As measured, YS (Fm-3m) has a volume of 20.65 Å³/atom (diffraction).
Q: What does DFT-r2SCAN give for rocksalt YS (ISPIN = 1)?
A: The volume is 21.1 Å³/atom.